Computed values

compound	symmetry	system	measured	method	remark	result
BaCl2	Pnma, orthorhombic	neutral barium vacancy defect, 24-atom cell, Cl-rich	-	PBEsol	-	energy of formation 0.93 eV
Si3CGe2	Imm2, orthorhombic	(100) slab, 3.6 Å film	-	PBEsol	-	electron affinity (EA) 4.26 eV
ordered LiCl0.5Br0.5	P3m1, trigonal	(11-20) slab, 12.0 Å film	-	PBEsol	-	calculated energy band gap 5.21 eV
ordered Ba0.75Sr0.25ZrO3	Pm, monoclinic	-	-	PBE	doubtful	hole effective mass (harmonic mean over directions) 2.074 m₀
WTa	-	slab model of the (100) surface, about 8 Å thick	-	r2SCAN	-	electronic density of states near the Fermi level (within about 0.2 eV) 0.975 states/eV per atom
shcherbinaite (V2O5)	-	2D slab, 1 layer	-	r2SCAN+rVV10	-	IP 9.17 eV
MoNbS2Se2	P-6m2, hexagonal	bismuth substitutional on molybdenum, 1 in 4	-	SevenNet-0 (machine-learned potential)	doubtful: it includes the strain energy of another functional's geometry	energy of substitution 3.35 eV
ordered HfNI0.5Br0.5	-	selenium substitutional on bromine in a sheet, 1 in 4	-	revPBE	doubtful	work function Φ 6.11 eV
ordered CdS0.2Se0.4Te0.4	R3m, rhombohedral	antimony substitutional on tellurium (site 1 of 2), 16.7% Sb	-	PBE	-	unit-cell edge length a 4.442 Å; c-axis length 55.12 Å; average bond length at the dopant site (4 nearest neighbors) 2.775 Å; change in average atomic volume -0.300 %
Ca3H2I4	I4/mmm, tetragonal	(100) slab, 13.4 Å film	-	r2SCAN	-	IP 6.37 eV
ordered In0.75Ga0.25Se0.5S0.5	P3m1, trigonal	-	-	r2SCAN+D3(BJ)	-	calculated widest DOS gap near the Fermi level E_F 1.002 eV; calculated energy separation between the highest filled and lowest empty states 1.002 eV
SnCu3	P63/mmc, hexagonal	(0001) slab, 6.5 Å film	-	PBE	-	electronic density of states near the Fermi level (within about 0.2 eV) 0.415 states/eV per atom
ordered NaZnAs0.5Sb0.5	P4mm, tetragonal	-	-	PBEsol	-	mean atomic volume 21.9 Å^3/atom
LiB2C4	Amm2	neutral C vacancy (site 1 of 3), 28-atom cell	-	PBEsol	-	electronic density of states near the Fermi level (within about 0.4 eV) 0.092 states/eV per atom
BiSbS2I2	Pmc21	sheet, 2 layers	-	LDA	-	electron affinity (EA) 4.87 eV
ordered ZnSi0.5Ge0.5P2	I-4, tetragonal	-	-	PBE0	doubtful: it includes the strain energy of another functional's geometry	formation energy referenced to the I-42d phases of ZnGeP2 and ZnSiP2 0.097 meV per atom
SnMn3	P63/mmc, hexagonal	(0001) slab, 4.3 Å film	-	r2SCAN	-	electronic density of states near the Fermi level (within about 0.2 eV) 0.795 states/eV per atom; near-E_F spin polarization -48.75 %; max. atomic spin moment m_s 3.773 μ_B
HfO2	-	slab model of the (100) surface, about 7 Å thick, with S for the outermost O	-	PBEsol	-	work function Φ 4.22 eV
ZrB12	Fm-3m	(001) surface, 3.7 Å film	-	r2SCAN	-	electronic density of states near the Fermi level (within about 0.2 eV) 0.477 states/eV per atom
HgZnF4	Cmmm	(100) surface, 3.5 Å film	-	LDA	-	IP 7.38 eV
Zn3Be2S2Te3	Cm, monoclinic	-	-	PBE	-	calculated energy band gap 0.50 eV
MnP-type PtGe	Pnma, orthorhombic	(100) slab, 11.5 Å film	-	PET-OMAD-S (machine-learned potential)	-	surface energy γ 1.49 J/m²
clinopyroxene MgGeO3	-	(001) slab, 5.1 Å film	-	PW91	doubtful: it includes the strain energy of another functional's geometry	surface energy γ 1.18 J/m²
Sb4SeS3I4	Pm	-	-	PBE+D3(BJ)	-	hole effective mass (harmonic mean over directions) 1.037 m₀; formation energy referenced to the Pnma phases of SbSeI and SbSI 1.872 meV per atom
Ni2PSbS2	P21, monoclinic	-	-	SevenNet-l3i5 (machine-learned potential)	-	mean atomic volume 16.0 Å^3/atom
A15 Nb3Ge	-	neutral germanium vacancy defect, 32-atom cell	-	PBE	-	electronic density of states near the Fermi level (within about 0.4 eV) 1.121 states/eV per atom
face-centered cubic Co	-	-	Co (cubic close-packed (fcc), nanocrystalline, Fm-3m): ordered moment 1.8 μB (film, 21.6 nm, for Co, 300 K, SQUID magnetometry)	LAK	-	electronic density of states near the Fermi level (within about 0.4 eV) 0.618 states/eV per atom; near-E_F spin polarization -61.54 %; max. atomic spin moment m_s 1.924 μ_B
SnCa2Ge2	P4/mbm, tetragonal	antimony substitutional on germanium, 12.5% Sb	-	rev-vdW-DF2	-	electronic density of states near the Fermi level (within about 0.4 eV) 0.382 states/eV per atom
Zr2HfN3	C2/m, monoclinic	(010) slab, 14.4 Å film	-	PBEsol	-	mean NN distance 2.203 Å; distance between the top and bottom atomic planes of the slab 12.68 Å; closest atom–atom distance 2.112 Å
ordered In0.5Ga0.5As	C2, monoclinic	(100) slab, 8.4 Å film	bulk In0.5Ga0.5As (alloy, F-43m): band gap 0.75 eV	PBEsol	-	calculated minimum direct band gap 1.033 eV
ordered CuIn0.5Al0.5O2	R-3m, rhombohedral	(11-20) slab, 7.7 Å film	-	RPBE+D3	-	IP 4.26 eV
ordered CdTe0.75S0.25	P-43m, cubic	-	-	Stillinger-Weber (force field)	-	highest Γ-point phonon frequency of the simulation cell 330.5 cm^-1; formation energy referenced to the F-43m phases of CdTe and CdS 23.63 meV per atom